Calculated properties

CaTh₃C₂ (No. 139) | r2SCAN | V/N: 25 A^3/atom
Li₇GaNb₂O₁₀ (No. 2) | HSE06 | computed minimum direct energy gap: 5.41 eV | computed E_g^SOC: 5.34 eV
KLa₇Pt₂Rh₂Te₆ (No. 164) | r2SCAN+rVV10 | bulk modulus K: 59 GPa
AgHg₂AlO₄ (No. 114) | r2SCAN+rVV10 | bulk modulus K: 64 GPa
Na₂GaAlSe₄ (No. 121), (110) face | r2SCAN | surface energy: 0.2 J m-2
Ti4O4N (I4/m) | r2SCAN | formation energy: -2.8 eV atom⁻¹
Zn₂Ta₂NF₁₁ (No. 139) | HSE06 | computed minimum direct energy gap: 5.44 eV | computed E_g^SOC: 5.27 eV | density: 4.69 g/cm3 | E_hull (compound itself excluded from the hull): -1 meV/atom
Si₅O₄Se₆ (No. 84) | r2SCAN | magnetization M: 0.0 μB per atom
NaTlF₄ (No. 123) | r2SCAN+rVV10 | V/N: 13 A^3/atom
NaLiGa₂Te₄ (No. 82) | HSE06 | computed minimum direct energy gap: 2.49 eV | computed E_g^SOC: 2.23 eV
NiTi₁₁O₂₄ (No. 65) | r2SCAN+U | bulk modulus K: 234 GPa
Zn₆GaHfSnO₄N₅ (No. 9) | HSE06 | magnetization M: 0.0 μB per atom
CsPd₂Rh₂O₈ (No. 11), (010) face | r2SCAN | surface energy: 0.2 J m-2
TiSi₁₅C₁₆ (No. 156) | r2SCAN | V/N: 11 A^3/atom
OsSbTe (No. 14), (100) face | RPBE | adsorption energy of atomic hydrogen at the GGA-RPBE level: -0.28 eV
Ta₄Ni₃Os₃Rh₂ (No. 6) | r2SCAN | formation energy: -0.4 eV atom⁻¹
MgWN₂ (No. 144) | r2SCAN | magnetization M: 0.0 μB per atom
Mg₉Ni₆Ga₄O₂₁ (No. 2) | r2SCAN+U | bulk modulus K: 170 GPa
ordered In₀.₅Ga₁.₅S₃ (No. 7) | r2SCAN+rVV10 | magnetization M: 0.0 μB per atom
Th₂NiPtSn₂ (No. 115) | r2SCAN+rVV10 | V/N: 25 A^3/atom
SrMgHgAs2 (P3m1) | r2SCAN | density: 6.05 g/cm3 | E_hull (compound itself excluded from the hull): 5 meV/atom | cohesion energy: 2.79 eV atom⁻¹ | density of states at the Fermi level: 0.00 per eV per atom
beta-GaSe | HSE06 | computed minimum direct energy gap: 1.67 eV | computed E_g^SOC: 1.65 eV [observed: smallest direct gap = 1.97 eV (powder, diffuse reflectance), band gap = 2.0 eV]
K₂Ba₃Hf₂O₅ClF₅ (No. 129) | r2SCAN+rVV10 | CBM effective mass: 0.55 m_e
NaCaBiMoO₆ (No. 33) | r2SCAN | density: 4.88 g/cm3 | E_hull (compound itself excluded from the hull): 30 meV/atom | cohesion energy: 5.05 eV atom⁻¹
BaBeSi (P63/mmc) | r2SCAN+rVV10 | average formation energy E_f for a vacancy set: 1.50 eV
Hf3N4 (Pnma) | r2SCAN | density: 11.50 g/cm3 | E_hull (compound itself excluded from the hull): 28 meV/atom | cohesion energy: 7.35 eV atom⁻¹ [observed: Hf3N4 (cubic (c-Hf3N4), I-43d): density = 13.06 g/cm³]
NbO(PO₄) (No. 19), (011) face | r2SCAN+rVV10 (remark: perhaps lowered by a distortion) | surface energy: 1.0 J m-2
Ti₁₆WRu₁₅ (No. 225), (110) face | r2SCAN | surface energy: 2.9 J m-2
TeO₂ (No. 14) | HSE06 | computed minimum direct energy gap: 3.93 eV [observed: TeO2 (alpha-TeO2 (paratellurite), P41212): smallest direct gap = 3.79 eV (powder, diffuse reflectance spectroscopy)]
YWN₃ (No. 62) | r2SCAN | formation energy: -1.2 eV atom⁻¹
Co2B (Fddd) | r2SCAN | formation energy: -0.2 eV atom⁻¹
IrPtB (No. 62), (111) face | r2SCAN+rVV10 | surface energy: 2.1 J m-2